Calculated properties

MoTe4Ti [P-3m1, no. 164] by rev-vdW-DF2 -> N(E) within ~0.4 eV of EF 0.418 states/eV per atom
2H-tungsten disulfide [P63/mmc, no. 194], +3% biaxial strain in the (0001) plane, other dimensions held by r²SCAN+rVV10 -> conduction-band effective mass 0.40 m_0
LaRu3Si2 [P6/mmm, no. 191], -3% uniaxial strain along [0001] by MACE-MPA-0 (machine-learned potential) (remark: without LO-TO splitting) -> top zone-centre optical mode 391 cm^-1
NbW [Pm-3m, no. 221] by rev-vdW-DF2 -> volume per atom 16.7 Å³/atom
WMoS2Se2 [P3m1], -4.5% biaxial strain in the (0001) plane, other dimensions held by HSE06 hybrid DFT -> computed Eg^dir 2.150 eV [observed: WMoS2Se2 (alloy, P63/mmc): optical gap 1.74 eV (nanostructure, UV-Vis absorbance)]
ordered Sn0.5Ge2.5C [P3m1, no. 156] by vdW-DF -> volume per atom 20.5 Å³/atom
Sb2O2ClBr, sheet by HSE06 hybrid DFT -> computed E_gap 2.72 eV
In4Mn [Im-3m, no. 229] by PET-OMat-S (machine-learned potential) -> volume per atom 23.7 Å³/atom
Ge5Mo3Sn2 [I-4m2, no. 119] by SCAN -> N(E) within ~0.2 eV of EF 0.730 states/eV per atom
MgZn4S5 [R3m] by PET-OMAD-S (machine-learned potential) -> formation energy from the elements -0.94 eV atom⁻¹
TlAlF4 (thallium tetrafluoroaluminate) [I4/mcm, no. 140], +0.75% biaxial strain in the (110) plane by PET-OMat-S (machine-learned potential) -> volume per atom 14.8 Å³/atom [observed: unstrained TlAlF4 (I4/mcm): volume 14.11 Å³/atom (diffraction)]
FeNiO2 [P4/mmm, no. 123] by DFT (PBEsol) (remark: without LO-TO splitting) -> top zone-centre optical mode 426 cm^-1
CdI2-type tin diselenide, -2.25% uniaxial strain along [1-100], other dimensions held by GW (G0W0@PBEsol) -> computed E_gap 0.60 eV [observed: unstrained SnSe2 (CdI2 type (C6), P-3m1): band gap 1.0 eV (indirect)]
Li2MnO4Zn [P-6m2, no. 187] by DFT (PBE) -> volume per atom 10.4 Å³/atom
W5Mo2C7 [Cm], +2.4% uniaxial strain along [001] by vdW-DF-cx -> computed E_gap 0.00 eV
ordered GeTe0.5Se0.5, sheet, +2% uniaxial strain along a shortest lattice vector, other dimensions held by RPBE -> harmonic mean of the directional hole effective masses 0.278 m_0